First-principles data

Crystal  Symmetry  System  Functional  Bulk modulus [GPa]  measured
Mg3CuGa3  Imm2  -  r2SCAN  62  -
ScMoO4  P2/c  -  r2SCAN+U  119  -
AlCo2Nd2  Immm  -  r2SCAN  72  -
Cu3Fe2MgO8  C2/m  -  r2SCAN+U  185  -
NTa  P63/mmc  -  r2SCAN  348  NTa (phase not stated): bulk modulus = 288 GPa
cubic O3Yb2  -  -  r2SCAN  156  bulk modulus = 155 GPa (polycrystal, compiled measured moduli)
Ba3O6V  Cmc21  -  r2SCAN+U  51  -
HfLi2O3  Cmmm  -  r2SCAN  134  -
A15 SbTa3  -  -  r2SCAN+rVV10  204  -
AlGeLiSe4  I-4  -  r2SCAN  29  -
Hf2C  Fd-3m  no spin  r2SCAN  153  -
BaLa3Te4  R-3m  -  r2SCAN+rVV10  52  -
AsCu3Te4  I-42m  -  PBEsol  60  -
AgCuGa2Se2Te2  C2  -  r2SCAN+rVV10  59  -
AsCV3  Cmcm  -  r2SCAN  201  -
Ge3RhSr  I4mm  -  r2SCAN  90  -